Simulation summary

[N12] MgHg4STe4 (Imm2) (remark: without LO-TO splitting): highest optical phonon frequency at Γ = 289 cm-1
[PBEsol] tetragonal AlPt2MgCd (I-4m2, no. 119) (remark: without LO-TO splitting): highest optical phonon frequency at Γ = 399 cm-1
[vdW-DF-cx] trigonal Au2LaSrP2 (P-3m1, no. 164) (remark: without LO-TO splitting): highest optical phonon frequency at Γ = 264 cm-1
[HSE06+D3] tetragonal BeSe (P4/nmm, no. 129), +1% uniaxial strain along [100] (remark: without LO-TO splitting): highest optical phonon frequency at Γ = 629 cm-1 [expt.: BeSe (F-43m): highest zone-centre phonon 501 cm⁻¹ (film, Raman scattering)]
[r²SCAN] monoclinic GaLu3C2F4 (Cm, no. 8) (remark: without LO-TO splitting): highest optical phonon frequency at Γ = 688 cm-1
[PET-MAD-S 1.6 (machine-learned potential)] rhombohedral Ru3WSi4 (R3, no. 146) (remark: without LO-TO splitting): highest optical phonon frequency at Γ = 416 cm-1
[r²SCAN] tetragonal Cu2AgAsSe4 (I-42m, no. 121) (remark: without LO-TO splitting): highest optical phonon frequency at Γ = 239 cm-1
[PBEsol] rhombohedral Sb (R-3m), -1% biaxial strain in the (11-20) plane (remark: without LO-TO splitting): highest optical phonon frequency at Γ = 138 cm-1 [expt.: Sb (R-3m): highest zone-centre phonon 150 cm⁻¹ (at room temperature, by Raman spectroscopy, on crystalline antimony of 99.999% purity)]
[PBEsol] KTlBa2Br6 (R3) (remark: without LO-TO splitting): highest optical phonon frequency at Γ = 130 cm-1
[PBEsol] ScAgSSe (R3m) (remark: without LO-TO splitting): highest optical phonon frequency at Γ = 345 cm-1
[r²SCAN] tetragonal Al6NiCo3Ti2 (I4mm, no. 107) (remark: without LO-TO splitting): highest optical phonon frequency at Γ = 390 cm-1
[PBEsol] rhombohedral Zn2AuBa (R-3m, no. 166) (remark: without LO-TO splitting): highest optical phonon frequency at Γ = 165 cm-1
[B3LYP] trigonal InCaO6I (P312, no. 149) (remark: without LO-TO splitting): highest optical phonon frequency at Γ = 688 cm-1
[PBEsol] rhombohedral Bi2HfBa (R-3m, no. 166), -1% biaxial strain in the (0001) plane (remark: without LO-TO splitting): highest optical phonon frequency at Γ = 127 cm-1
[PBEsol] KLiBe2As2 (P-3m1) (remark: without LO-TO splitting): highest optical phonon frequency at Γ = 570 cm-1
[HSE06] Zr4CdGa (I422) (remark: without LO-TO splitting): highest optical phonon frequency at Γ = 267 cm-1